Calculated properties

formula; symmetry; method; result; experimental value
CoSbS; Pbca, #61; r2SCAN; "bulk modulus divided by modulus of rigidity 1.35; longitudinal wave velocity 5.89 km s⁻¹; transverse speed of sound 3.60 km s⁻¹; mean sound velocity v_m 3.97 km s⁻¹; T_D 462 K; amorphous limit of the lattice thermal conductivity 1.1 W m⁻¹ K⁻¹"; "Debye temperature = 426 K (orthorhombic Pbca, single crystal, calorimetric, heat capacity); CoSbS (phase not stated): longitudinal speed of sound = 5878 m/s, or 5.878 km/s (ultrasonic), transverse speed of sound = 3.542 km/s (ultrasonic)"
NiFe(PO₄)₂; R3, #146; HSE06; calculated band gap 1.22 eV; -
Ca6AgZn5; Cmmm; r2SCAN; "small-sphere absorption in water over the 400–700 nm range 36 μm²/μm³; small-sphere absorption in water over the 700–1350 nm range 4.8 μm²/μm³"; -
C11H14N2O; C2/c; r²SCAN+rVV10 shifted to the HSE06 gap; "long-wavelength refractive index 1.61; electronic contribution to the dielectric constant 2.58; refractive index at a wavelength of 589 nm 1.62; birefringence in the long-wavelength limit 0.162; birefringence (λ = 589 nm) 0.171; ν_d 58"; -
La₃CrN₅; I4/mcm, #140; r2SCAN; bulk modulus 141 GPa; -
YSc₄Ni₅; P4/mmm, #123; r2SCAN; "interband contribution to ε_2 at 0.5 eV 71; interband contribution to ε_2 at 0.75 eV 23; interband contribution to ε_2 at 1 eV 19; interband contribution to ε_2 at 1.25 eV 13; interband contribution to ε_2 at 1.5 eV 8.6; interband contribution to ε_2 at 2 eV 7.3"; -
La₂InSb₄; P4̄m2, #115; r²SCAN+rVV10; volume per atom 30.7 Å^3/atom; -
Rb₂HgTcCl₆; C2/m, #12; HSE06; calculated band gap 2.40 eV; -